## Ir5W3 (space group #38)
MS2 results
D(E) averaged from about 0.2 eV below to about 0.2 eV above EF: 0.549 states/eV per atom

## D019 SnFe3, +1% uniaxial strain along [1-100]
OFR2 results
D(E) averaged from about 0.2 eV below to about 0.2 eV above EF: 0.563 states/eV per atom
spin polarization around the Fermi energy: -2.03 %
largest single-site spin moment (m_max): 2.388 μB
strain-induced change in total energy: 0.446 meV/atom
uniaxial tensile stress (negative in compression): 1.204 GPa
lab value: unstrained SnFe3 (D0_19, P63/mmc): ordered moment = 2.27 μB (for Fe, 77 K)

## Pt2S2SeTe (space group #6)
rVV10 results
D(E) averaged from about 0.2 eV below to about 0.2 eV above EF: 0.243 states/eV per atom
G_Hill: 33.99 GPa
modulus of elasticity (Hill average): 85.25 GPa
Hill-averaged Poisson ratio: 0.254

## RuTiCN (space group #119)
HSE03 results
D(E) averaged from about 0.2 eV below to about 0.2 eV above EF: 0.435 states/eV per atom

## Ag4PtCu (space group #12)
r²SCAN+SOC results
D(E) averaged from about 0.2 eV below to about 0.2 eV above EF: 0.305 states/eV per atom

## AlBaSr2 (space group #99)
HSE06 results
D(E) averaged from about 0.2 eV below to about 0.2 eV above EF: 0.601 states/eV per atom
mean Fermi velocity ⟨vF⟩: 3.521 10⁵ m/s

## cubic ReO3 (space group #221), at 12 GPa
SOGGA results
D(E) averaged from about 0.2 eV below to about 0.2 eV above EF: 0.203 states/eV per atom
mean Fermi velocity ⟨vF⟩: 9.254 10⁵ m/s
direction-averaged Drude plasma frequency: 5.990 eV
direction-averaged ρλ: 12.67 10⁻¹⁶ Ω m²
lab value: ReO3 (Pm-3m): plasma energy = 5.5 eV (by Drude analysis of optical data, on a bulk sample)

## Mn3Al2Hf (space group #123)
rMS-RPBEl results
D(E) averaged from about 0.2 eV below to about 0.2 eV above EF: 0.680 states/eV per atom
spin polarization around the Fermi energy: -29.11 %
largest single-site spin moment (m_max): 3.142 μB

## MgZr3 (space group Cmcm)
optB88-vdW results
D(E) averaged from about 0.2 eV below to about 0.2 eV above EF: 1.199 states/eV per atom

## Ag5Fe4 (space group #139), on the lattice of Fe4Pt5
HSE06 results
D(E) averaged from about 0.2 eV below to about 0.2 eV above EF: 0.335 states/eV per atom
spin polarization around the Fermi energy: -27.51 %
largest single-site spin moment (m_max): 3.128 μB

## BiInScO2 (space group #107), +2.4% biaxial strain in the (001) plane, other dimensions held
HSE06 results
D(E) averaged from about 0.2 eV below to about 0.2 eV above EF: 0.173 states/eV per atom
strain-induced change in total energy: 13.29 meV/atom
average in-plane stress (tensile positive): 4.527 GPa

## Ge5C3 (space group P-4m2)
rSCAN results
D(E) averaged from about 0.2 eV below to about 0.2 eV above EF: 0.225 states/eV per atom

## MoPt2-type Pt2V, -0.75% biaxial strain in the (010) plane
rev-vdW-DF2 results
D(E) averaged from about 0.2 eV below to about 0.2 eV above EF: 0.681 states/eV per atom
mean Fermi velocity ⟨vF⟩: 4.747 10⁵ m/s
strain-induced change in total energy: 1.710 meV/atom
average in-plane stress (tensile positive): -2.662 GPa

## Ag3Pd2Mg3 (space group #189)
LDA (VWN) results
D(E) averaged from about 0.2 eV below to about 0.2 eV above EF: 0.339 states/eV per atom

## Mn2CoIn (space group P4mm)
HSE06 results
remark: doubtful: it relaxed to a cell whose proportions differ from the given one's by over 8%
D(E) averaged from about 0.2 eV below to about 0.2 eV above EF: 0.238 states/eV per atom
spin polarization around the Fermi energy: -7.52 %
largest single-site spin moment (m_max): 4.487 μB

## CSi2 (space group #12)
HSE06 results
D(E) averaged from about 0.2 eV below to about 0.2 eV above EF: 0.110 states/eV per atom

## SnZn2AuNa (space group #107), on the lattice of SrAuZn2Sn
LDA results
D(E) averaged from about 0.2 eV below to about 0.2 eV above EF: 0.392 states/eV per atom

## TaLaGe (space group #129), on the lattice of LaZrGe
HSE06 results
D(E) averaged from about 0.2 eV below to about 0.2 eV above EF: 0.670 states/eV per atom

## Ga2InBAs4 (space group #160), -0.8% biaxial strain in the (0001) plane
optB86b-vdW results
D(E) averaged from about 0.2 eV below to about 0.2 eV above EF: 0.035 states/eV per atom

## HfZr2Se3Te3 (space group P3m1), at 4.5 GPa
LDA results
D(E) averaged from about 0.2 eV below to about 0.2 eV above EF: 0.283 states/eV per atom

## Zn4Cu2Rh (space group #139), on the lattice of RhPt2Zn4
OFR2 results
D(E) averaged from about 0.2 eV below to about 0.2 eV above EF: 0.323 states/eV per atom

## Pt2RhSc (space group #123), +2% uniaxial strain along [100], other dimensions held
LDA results
D(E) averaged from about 0.2 eV below to about 0.2 eV above EF: 0.892 states/eV per atom
mean Fermi velocity ⟨vF⟩: 4.024 10⁵ m/s

## InCuAg2 (space group #44)
MS-PBEl results
D(E) averaged from about 0.2 eV below to about 0.2 eV above EF: 0.284 states/eV per atom
mean Fermi velocity ⟨vF⟩: 12.48 10⁵ m/s

## SnCu2Te3 (space group #44), +2% biaxial strain in the (010) plane
HLE17 results
D(E) averaged from about 0.2 eV below to about 0.2 eV above EF: 0.120 states/eV per atom